First-principles data

Task: estimate the DFT-PBE result for neutral interstitial lithium (Liᵢ) in tetragonal NaKBr₂F₈ (I422) (24-atom supercell, elemental reference states).
Answer: E_form -2.51 eV

Q: What does DFT (LDA) give for a neutral S interstitial in NbSnS4 (P3m1) (24-atom cell)?
A: The DOS near EF (about ±0.4 eV) is 0.281 states/eV per atom.

When SrSe (Fm-3m) is measured, the electron affinity is 1.77 eV (temperature dependence of conductivity and thermionic emission).
Task: estimate the DFT-r2SCAN result for the (110) surface of rock-salt SrSe (film thickness 11.0 Å).
Answer: CBM depth below vacuum 2.05 eV

Q: What does DFT-PBE give for YLuSi2O7 (C2)?
A: The theoretical density is 4.969 g/cc, the nearest-neighbor distance averaged over all atoms is 1.752 Å, the cell parameter a is 6.867 Å, the length of lattice vector b is 8.997 Å, the lattice parameter c is 4.779 Å and the β (conventional cell) is 102.0 deg.

Q: What does DFT-r2SCAN give for a substitutional hafnium impurity at the zirconium site (Hf_Zr) (site 3 of 3) in rhombohedral TiWZr₃C₅ (R3m) (with 16.7% hafnium)?
A: The cell parameter a is 3.218 Å, the lattice parameter c is 39.46 Å, the avg. dopant–NN distance (6 neighbors) is 2.296 Å and the atomic volume change ΔΩ/Ω0 is -0.448 %.

Q: What does SCAN give for an ultrathin sheet of monoclinic ordered W₀.₅Mo₀.₅O₃ (Pm) (2 ML)?
A: The calculated smallest direct gap is 1.946 eV.

Task: estimate the DFT (LDA) result for a substitutional rhenium impurity at the molybdenum site (Re_Mo) (site 1 of 3) in hexagonal ordered MoS₁.₅Se₀.₅ (P6̄m2) (1/12 substitution) (remark: doubtful).
Answer: net spin magnetisation per cell 0.003 μB and largest on-site spin moment 0.000 μB

In the lab, undoped SrHfO3 (cubic perovskite, Pm-3m) shows a band gap of 6.1 eV.
Q: What does HSE06@PBE give for N substituting for O (site 3 of 3) in SrHfO3 (Cmcm) (4.17% N)?
A: The calculated widest band gap in the vicinity of the Fermi level is 2.735 eV, the calculated HOMO-LUMO gap is 2.076 eV, the net spin magnetisation per cell is 1 μB and the largest on-site spin moment is 0.250 μB.

Q: What does DFT-PBEsol give for the (101̄0) surface of rhombohedral ordered Sc₀.₅In₀.₅N (R3̄m) (film thickness 5.6 Å)?
A: The surface energy per unit area is 2.58 J/m2.

Q: What does DFT-r2SCAN give for the (110) surface of rock-salt TaC (Fm-3m) (7.8 Å film)?
A: The calculated band gap is 0.00 eV.

Task: estimate the PET-OMat-S (machine-learned potential) result for the (010) surface of W2Mo3 (Fmmm) (6.7 Å film).
Answer: surface energy per unit area 2.98 J/m2

As measured, MgO (Fm-3m) has a volume of 9.44 Å³/atom (diffraction).
Task: estimate the DFT-PBEsol result for MgO.
Answer: volume per atom 9.4 A^3/atom

Q: What does DFT-PBEsol give for a substitutional germanium impurity at the aluminum site (Ge_Al) (next to 6 Al, 4 Ir and 4 Ni) in tetragonal Al₃NiCoIr (P4mm) (with 8.33% germanium)?
A: The DOS near EF (about ±0.4 eV) is 0.407 states/eV per atom, the spin polarisation near the Fermi level is 5.65 %, the net spin magnetisation per cell is 2.225 μB and the largest on-site spin moment is 0.491 μB.

Q: What does DFT-PBE give for the (110) surface of alpha-WB (film thickness 6.7 Å)?
A: The work function is 4.62 eV.

Task: estimate the MS2 result for a substitutional antimony impurity at the silicon site (Sb_Si) in tetragonal SnMg₂SiN₄ (I4̄) (1/4 substitution).
Answer: calculated widest band gap in the vicinity of the Fermi level 1.665 eV and calculated HOMO-LUMO gap 0.000 eV

Experimentally, bulk AlP (F-43m) has a band gap of 2.45 eV (300 K, indirect).
Task: estimate the PBE+D3(BJ) result for the (10-10) surface of wurtzite AlP (P63mc) (16.7 Å film).
Answer: calculated band gap 1.81 eV

Task: estimate the DFT (LDA) result for a slab cut parallel to the (112̄0) plane of ordered Cd₀.₅Zn₀.₅ (~9 Å thick, outermost Cd replaced by In).
Answer: DOS near EF (about ±0.2 eV) 0.330 states/eV per atom

Task: estimate the DFT-PBEsol result for double perovskite WMgCa₂O₆.
Answer: excess enthalpy over a mechanical mixture of P21/c Ca₃WO₆ and P21/c Mg₃WO₆ -63.08 meV per atom

Q: What does DFT-PBEsol give for orthorhombic NiPtSi₂ (Pmn2₁)?
A: The DOS near EF (about ±0.2 eV) is 0.273 states/eV per atom.

Q: What does optB88-vdW give for AlNbAs2Br2 (Pm)?
A: The electron effective mass is 0.55 m_0.

Task: estimate the DFT-PBEsol result for neutral interstitial hydrogen (Hᵢ) in rock-salt YSe (supercell size: 32 atoms).
Answer: DOS near EF (about ±0.4 eV) 0.479 states/eV per atom

Task: estimate the DFT-r2SCAN result for cubic ordered Cd₀.₂₅Hg₀.₇₅Se (P4̄3m) (remark: doubtful: it includes the strain energy of another functional's geometry).
Answer: formation energy -0.36 eV atom⁻¹

Q: What does DFT-PBEsol give for a neutral vacancy on the aluminum sublattice (V_Al) in cubic AlNiCoRu (F4̄3m) (supercell size: 32 atoms)?
A: The average outward displacement of the defect's nearest neighbors is -0.223 Å and the greatest distance moved by any host atom is 0.340 Å.

Q: What does DFT-r2SCAN give for the (101) surface of tetragonal Bi₂O₂S (I4/mmm) (film thickness 11.1 Å)?
A: The CBM depth below vacuum is 2.93 eV.

Q: What does DFT-r2SCAN give for a neutral vacancy on the titanium sublattice (V_Ti) in TiN (supercell size: 32 atoms)?
A: The DOS near EF (about ±0.4 eV) is 0.412 states/eV per atom.

Q: What does DFT-PBEsol give for the (112̄0) surface of trigonal GaInNAs (P3m1) (film thickness 5.6 Å)?
A: The IP is 5.14 eV.

Q: What does PET-OMAD-S (machine-learned potential) give for the (100) surface of orthorhombic TiWO₄ (Cmmm) (film thickness 13.4 Å)?
A: The surface energy per unit area is 1.11 J/m2.

Measurements on InSb (F-43m) find an ionisation energy of 4.77 eV (photothreshold).
Q: What does DFT-PBE give for the (11-20) surface of wurtzite InSb (P63mc) (7.0 Å film)?
A: The IP is 4.91 eV.

Q: What does DFT-PBE give for the (110) surface of α-Sn (Fd3̄m) (H-terminated 4.7 Å slab)?
A: The IP is 4.95 eV.

Q: What does DFT (LDA) give for a substitutional nitrogen impurity at the oxygen site (N_O) (site 3 of 4) in monoclinic Sn₃HfO₈ (P2/m) (with 6.25% nitrogen)?
A: The net spin magnetisation per cell is 0.999 μB and the largest on-site spin moment is 0.575 μB.

Q: What does AM05 give for the (010) surface of orthorhombic Ag₂W₃ (Fmmm) (film thickness 4.4 Å)?
A: The work function is 4.27 eV.

Task: estimate the DFT-PBEsol result for monoclinic Ti₂FeP₂Cl₂ (Cm) (remark: doubtful).
Answer: volume per atom 17.0 A^3/atom